Calculated properties

[rev-vdW-DF2] Li2ZrI6 [R-3, no. 148] (remark: doubtful: it includes the strain energy of another functional's geometry): ΔE_f = -1.38 eV/atom
[PBE0] Au2CdSiTe4 [I-42m, no. 121]: calculated E_g = 0.98 eV
[DFT (LDA)] Cu2AuIn2 [P3m1, no. 156]: DOS near E_F (about ±0.2 eV) = 0.260 states/eV per atom
[DFT-PBEsol] ScInN2 [P4/nmm, no. 129]: ΔE_f = -0.96 eV/atom
[SCAN+rVV10] FeS [P63/mmc]: atomic volume = 12.4 A^3/atom; vs observed: FeS (P-62c): volume = 15.10 Å³/atom (diffraction)
[HSE12s] PdNi2AgSn2 [Cmmm, no. 65]: atomic volume = 17.8 A^3/atom
[DFT-r2SCAN] RuPSe [P21/c, no. 14], P = 12 GPa: d_max from Se to its first coordination shell = 2.398 angstrom, volumetric strain = -6.134 %
[DFT (LDA)] Ga2Al5P4As3 [R3m, no. 160]: calculated E_g = 1.17 eV
[DFT-PBEsol] Li2IBr [I-42d, no. 122]: stiffness matrix element C33 = 22.86 GPa, stiffness matrix element C44 = 8.18 GPa, highest Gamma-point phonon wavenumber of the calculated cell = 358.7 cm-1, ν (Hill average) = 0.365, longitudinal wave velocity of the polycrystalline aggregate = 2.795 km/s, polycrystalline transverse sound velocity = 1.290 km/s
[DFT-HSE06] CuAu-type NiPt: magnetic moment = 0.74 μB per atom; vs observed: Ni0.5Pt0.5 (alloy, Fm-3m): saturation moment per atom = 0.22 μB (average moment per atom)
[DFT-r2SCAN] AgCuIn [I4mm, no. 107], -1.5% isotropic strain within the (100) plane: DOS near E_F (about ±0.2 eV) = 0.237 states/eV per atom, average Fermi velocity = 12.30 10⁵ m/s, energy relative to the unstrained structure = 0.495 meV/atom, ⟨σ_∥⟩ (tension positive) = 0.059 GPa
[GFN1-xTB (tight binding)] Al3Ga2As5 [R3m, no. 160]: stiffness matrix element C44 = 25.36 GPa, ν (Hill average) = 0.299, Vickers hardness (empirical model) = 4.370 GPa, longitudinal wave velocity of the polycrystalline aggregate = 4.805 km/s, polycrystalline transverse sound velocity = 2.573 km/s, Debye temperature Θ_D from the average sound velocity = 302.6 K